Computed values

Formula  Symmetry  System  Functional  Remark  Result  experimental value
In$_4$ScYAs$_5$N  P3m1, #156  -  PET-OMat-S (machine-learned potential)  -  ΔH$_f$ -0.3 eV atom⁻¹  -
Ru$_4$Ir  Cm, #8  -3% uniaxial strain along [010]  MACE-MPA-0 (machine-learned potential)  -  volume 14 Å³ per atom  -
Ni$_9$GaAl$_2$  P4/mmm, #123  -  DFT (PBE)  doubtful  N(E) within ~0.4 eV of E$_F$ 0.832 states/eV per atom; DOS spin polarization near E$_F$ -31.13 %  -
rock-salt SnTe  Fm-3m  -  MACE-MPA-0 (machine-learned potential)  doubtful: it includes the strain energy of another functional's geometry  energy per atom referenced to the Cmcm structure -41.26 meV/atom  -
Al3P2Sb  P3m1  -  DFT (PBE)  -  volume 24 Å³ per atom  -
Na$_3$ScF$_2$Cl$_4$  I4/mmm, #139  on the lattice of Na3ScF2Br4  HSE03  -  theoretical E$_g$ (direct) 5.293 eV  -
InGa$_2$As$_3$  Imm2, #44  -  mBJ  -  theoretical E$_g$ (direct) 1.041 eV  -
CdSn$_2$ZnO$_4$  Pmm2, #25  at 6 GPa  PBE+D3(BJ)  -  theoretical band gap 0.0 eV  -
WMn  P4/mmm, #123  -  PET-OMat-S (machine-learned potential)  -  compression modulus 238 GPa  -
SrSnO3  R-3  on the lattice of CdSnO3  MS2  -  conduction-band effective mass 0.36 m_0  -
CSi$_7$  Cm, #8  -0.75% biaxial strain in the (001) plane  GFN1-xTB (tight binding)  -  volume 19 Å³ per atom  -
Ta$_2$Ru$_2$IrCo$_3$  C2/m, #12  +1.5% biaxial strain in the (001) plane  DFT (PBEsol)  -  lattice parameter a 9.233 angstrom; unit-cell parameter b 5.405 angstrom; lattice constant c 5.296 angstrom; calculated density 14.39 g/cm3; average nearest-neighbor distance 2.648 angstrom; shortest Ru–neighbor distance in the first coordination shell 2.648 angstrom  -
Mn$_2$CoNi  Pmmm, #47  at 8 GPa  rVV10  -  magnetization M 0.0 Bohr magnetons per atom  -
NaKH$_2$S$_2$  Pccm, #49  on the lattice of NaAgH2S2  DFT (PBE)  -  average nearest-neighbor distance 1.826 angstrom; average nearest-neighbor distance at the 8-coordinate K site 2.966 angstrom  -
Co$_2$Ni$_6$Si$_3$Ge  P3m1, #156  -  PET-OMat-S (machine-learned potential)  -  compression modulus 202 GPa  -
Na3As  Fm-3m  -1.5% uniaxial strain along [110], other dimensions held  optB88-vdW  -  lowest optical phonon frequency at Γ (imaginary shown as negative) 96.89 cm⁻¹  -
Pt$_7$NiGe$_2$Si$_6$  Pm, #6  -0.8% uniaxial strain along [100]  DFT (PBE)  -  N(E) within ~0.4 eV of E$_F$ 0.258 states/eV per atom  -
GaAlO$_3$  R32, #155  -  DFT-LDA  -  volume 9 Å³ per atom  -
TiMo$_2$S$_3$Se$_3$  P3m1, #156  -  optB88-vdW  -  volume 20 Å³ per atom  -
KBr  Pm-3m  at 2 GPa  PBEsol+SOC  -  theoretical band gap 4.3 eV  KBr (Fm-3m) at ambient pressure: band gap = 7.4 eV
SnSSe  -  2D sheet  MACE-MPA-0 (machine-learned potential)  -  in-plane ⟨Y$_{2D}$⟩ 55.70 N/m  -
Cd$_4$S$_2$SeTe  R3m, #160  +1% biaxial strain in the (0001) plane  DFT (PBEsol)  -  lattice strain Δd/d$_0$ of the (0001) planes -0.889 %  -
TiBiSc2O6  R3  in the TiBiFe2O6 lattice  revPBE  -  magnetization M 0.1 Bohr magnetons per atom  -
ScInNa2F6  Fm-3m, No. 225  -  vdW-DF-C09  -  conduction-band effective mass 0.80 m_0  -